Compound & Space group & Case & experiment & Functional & Remark & Result \\
\hline
Zr₂TiRh₃ & Immm & neutral rhodium on the zirconium site (RhZr), 36 atoms per supercell & - & r²SCAN & - & N(E) within ~0.4 eV of E_F 0.549 states/eV per atom \\
BiO₂ & C2/c & - & optical gap 2.0 eV (at an unstated temperature) & PBEsol & - & calculated band-gap energy 1.18 eV \\
Sc₆Zn₆Sn₂Si & C2/m & - & - & PET-OMat-S (machine-learned potential) & - & transverse acoustic velocity v_T in polycrystalline form 2.807 km s⁻¹; θ_D^el 349.6 K \\
TbB₂ & - & (112̄0)-oriented film, thickness of about 8 Å, with substitution of the outermost Tb by Lu & - & PBEsol & - & magnetization M 1.24 Bohr magnetons per atom \\
TaO₂F & Imma & tantalum-site niobium (NbTa), substituted fraction x = 1/8 & - & PBEsol & - & substitution energy E_sub 0.65 eV \\
ordered WS₁.₅Te₀.₅ & C2/m & two-dimensional crystal, layer number N = 1 & - & BEEF-vdW & - & average electron effective mass 0.45 m_0 \\
Ag₅Cu₄ & Fmm2 & (010) surface plane, thickness t = 11.8 Å & - & r²SCAN+SOC & doubtful: it includes the strain energy of another functional's geometry & γ_surf 1.10 J/m2 \\
ordered Ga₀.₇₅Al₀.₂₅P₀.₅Sb₀.₅ & Pm & - & - & r²SCAN & - & lattice constant a 6.709 Å; lattice parameter b 4.082 Å; lattice parameter c 7.095 Å \\
Sr₃NiAl₃Ge₂ & P31m & neutral aluminum-site vacancy (VAl), pure-element reservoirs, 27-atom supercell & - & mBEEF & doubtful: it includes the strain energy of another functional's geometry & formation enthalpy 0.97 eV \\
orthorhombic PtSi & Pnma & platinum-site tungsten (WPt), substituted fraction x = 1/16 & - & r²SCAN & - & N(E) within ~0.4 eV of E_F 0.233 states/eV per atom \\
Y4SiPTe2 & P2/m & - & - & revTPSS & doubtful: it includes the strain energy of another functional's geometry & E_f -1.47 eV/atom \\
Hf₂RhAu₃ & P4mm & (110) surface plane, thickness t = 7.4 Å & - & TM & - & work function Φ 4.57 eV \\